Computed values

Compound & Space group & System & Method & Remark & Result & experiment \\
\hline
MgVBr6 & R-3 & +3% biaxial strain in the (0001) plane, other dimensions held & HSEsol & doubtful: the run may have ended in a false, metastable or unconverged electronic or spin state & max. atomic spin moment ms 1.659 μB & - \\
TiTaO4 & P21/c & - & M06-SX & - & max. atomic spin moment ms 0.881 μB & - \\
I6VZr & P-31m, No. 162 & - & DFT-LDA & - & max. atomic spin moment ms 2.128 μB & - \\
NpBi & Fm-3m & - & optB88-vdW & - & max. atomic spin moment ms 3.876 μB & ordered moment = 2.42 μB (for Np) \\
AgGdOSe & P4/nmm, No. 129 & biaxially strained by +3% in the (001) plane & DFT (PBEsol) & - & max. atomic spin moment ms 6.770 μB; ΔE vs. the undeformed cell 14.48 meV atom⁻¹; half-trace of the in-plane stress tensor (compression negative) 4.142 GPa & - \\
gadolinium dicarbide & C2/c, No. 15 & - & PBEsol+SOC & - & max. atomic spin moment ms 6.692 μB; magnitude of the largest atomic orbital magnetic moment 0.042 μB & - \\
CuSiO3 & R3c & - & BLYP+D3(BJ) & - & max. atomic spin moment ms 0.573 μB & - \\
YMn3Al3GaO12 & R-3 & spins 120° order & AM05 & - & max. atomic spin moment ms 3.134 μB; relative total energy (ferromagnetic start = 0) -28.80 meV per Mn atom & - \\